We ran r2SCAN meta-GGA on Ruddlesden-Popper MnO4Sr2(001) surface (18.8 Å thick) (remark: not the ground state) and found that its net magnetic moment μ is 0.43 μB/atom.

When a two-dimensional structure of AsO4P (Pnma, No. 62) (thickness of 3 layers) is calculated with DFT-LDA, the calculated energy gap is 3.96 eV.

When GePdTi (P-62m, No. 189) is calculated with DFT (PBEsol), the a-axis length is 6.557 Å, the c lattice constant is 3.686 Å, the mass per unit volume is 8.237 g/cm3, the mean nearest-neighbour distance is 2.550 Å and the separation of the closest pair of atoms is 2.467 Å. As measured, it has a = 6.603, c = 3.7 Å (X-ray diffraction).

When ordered Cd0.5Zn0.5O (P3m1, No. 156) is calculated with HSE06+D3(BJ), the calculated minimum direct band gap is 1.472 eV.

We ran r2SCAN meta-GGA on N3Sc2Y (C2/m, No. 12) and found that its calculated minimum direct band gap is 1.125 eV.

When a neutral Al vacancy in AlBNSb (P3m1) (36-atom cell) is calculated with DFT (PBEsol), the D(E) averaged from about 0.4 eV below to about 0.4 eV above E_F is 0.103 states/eV per atom.

When CsTlI3 (Pm-3m) is calculated with DFT (PBE), the cell volume per atom is 49.6 Å³ per atom.

When Ga2S2Se(010) surface (Cc, No. 9) (9.8 Å thick) is calculated with HSE06@PBE, the calculated minimum direct band gap is 2.519 eV.

When the (11-20) surface of Al2PAs (R3m) (13.9 Å film) is calculated with PET-OMat-S (machine-learned potential), the surface energy per unit area is 0.77 J m⁻².

We ran DFT (PBE) on the neutral v_Y defect (site 1 of 2) in a sheet of ordered YCI0.5Br0.5 (24-atom simulation cell) and found that its D(E) averaged from about 0.4 eV below to about 0.4 eV above E_F is 0.220 states/eV per atom.

When sodium lutetium sulfide(11-20) surface (R-3m, No. 166) (3.8 Å thick) is calculated with HSE06 hybrid DFT, the electron affinity χ is 2.33 eV.

When Cd2SSe (P3m1) is calculated with r2SCAN meta-GGA, the a-axis length is 4.253 Å and the c lattice constant is 20.80 Å.